Calculated properties

| compound | space group | expt. | method | remark | highest Γ-point phonon frequency [1/cm] |
|---|---|---|---|---|---|
| KTi3O5N | Cmcm | - | r²SCAN+rVV10 | without LO-TO splitting | 747 |
| 2H-barium nickelate | No. 194 | - | r2SCAN | without LO-TO splitting | 648 |
| BaHSI | No. 160 | - | r²SCAN+rVV10 | without LO-TO splitting | 2595 |
| K<sub>2</sub>LiVO<sub>4</sub> | No. 12 | - | r2SCAN | without LO-TO splitting | 882 |
| HfOCl2 | Immm | - | r²SCAN+rVV10 | without LO-TO splitting | 488 |
| NaDyTi<sub>2</sub>O<sub>6</sub> | No. 11 | - | r2SCAN | without LO-TO splitting | 820 |
| Rb<sub>2</sub>WSe<sub>4</sub> (rubidium tetraselenotungstate) | No. 62 | - | r²SCAN+rVV10 | without LO-TO splitting | 330 |
| KCuAu<sub>2</sub>S<sub>2</sub> | No. 13 | - | r2SCAN | without LO-TO splitting | 389 |
| ThSiO<sub>4</sub> (thorium silicate) | No. 14 | - | r2SCAN | without LO-TO splitting | 989 |
| ZnIr<sub>2</sub>Se<sub>4</sub> | No. 227 | - | r²SCAN+rVV10 | without LO-TO splitting | 254 |
| CsYCdSe<sub>3</sub> | No. 63 | - | r²SCAN+rVV10 | without LO-TO splitting | 219 |
| FrLaO<sub>2</sub> | No. 122 | - | r2SCAN | without LO-TO splitting | 604 |
| marcasite-type iron diphosphide | - | - | r2SCAN | without LO-TO splitting | 497 |
| Co2AsP3 | P21 | - | r2SCAN | without LO-TO splitting | 477 |
| HfSiO4 | I41/amd | highest zone-centre phonon 1018 cm⁻¹ (Raman spectroscopy) | r2SCAN | without LO-TO splitting | 1026 |
| LiPH<sub>2</sub>S<sub>2</sub> | No. 12 | - | r²SCAN+D4 | without LO-TO splitting | 2404 |